{"formula": "Cr2P2O7 (chromium(II) diphosphate)", "sg": "C2/m", "xc": "r²SCAN", "formation energy [eV per atom]": -2.29}
{"formula": "Pt2Pd3Si4", "sg": "P3m1", "case": "at 2.5 gigapascals", "xc": "r²SCAN", "change in volume [%]": -1.852}
{"formula": "Pd3NiSn2Sb6", "sg": "R-3", "case": "+1% biaxial strain in the (10-10) plane", "xc": "GGA-PBEsol", "volume [Å³ per atom]": 22.1}
{"formula": "Ni5Mn2Sb", "sg": "I4/mmm", "xc": "PBEsol+DMFT", "largest lasting moment of a d shell in the paramagnet [μB]": 3.424, "largest instantaneous moment of a d shell [μB]": 3.610}
{"formula": "Mo3AsP2", "sg": "R32", "case": "R32 ordered phase, 42% dissimilar pairs", "xc": "PET-MAD-S 1.6 (machine-learned potential)", "volume [Å³ per atom]": 15.0}
{"formula": "SO3 (sulfur trioxide)", "sg": "P-42_1c", "case": "at 2 gigapascals", "xc": "rev-vdW-DF2", "volume [Å³ per atom]": 12.3, "observed": "SO3 (Pna21) at ambient pressure: volume 14.34 Å³/atom (diffraction)"}
{"formula": "InAl5AsSb5", "sg": "P3m1", "xc": "MACE-MPA-0 (machine-learned potential)", "bulk modulus [GPa]": 51}
{"formula": "FeIr8", "sg": "I4/mmm", "case": "+3% biaxial strain parallel to (001)", "xc": "r²SCAN", "remark": "doubtful", "energy relative to the unstrained cell [meV/atom]": 41.94}
{"formula": "FeMn2Ni", "sg": "P2/m", "xc": "r2SCAN+SOC", "net magnetic moment [μB per atom]": 2.12}
{"formula": "BaMg2Si2O7", "sg": "C2/c", "case": "under uniaxial strain of +1% in the [100] direction", "xc": "rigid-ion Morse (force field)", "volume [Å³ per atom]": 13.4, "observed": "unstrained BaMg2Si2O7 (C2/c): volume 13.19 Å³/atom (diffraction)"}
{"formula": "ordered InCuHfSe2.5S0.5", "sg": "Pm", "case": "+3% [100] uniaxial strain, lateral dimensions fixed", "xc": "MACE-MPA-0 (machine-learned potential)", "energy relative to the unstrained cell [meV/atom]": 2.407, "uniaxial stress, positive in tension [GPa]": 0.992}
{"formula": "ordered In0.5Al0.5BN2", "sg": "P3m1", "xc": "HSE03", "calculated band gap [eV]": 1.82}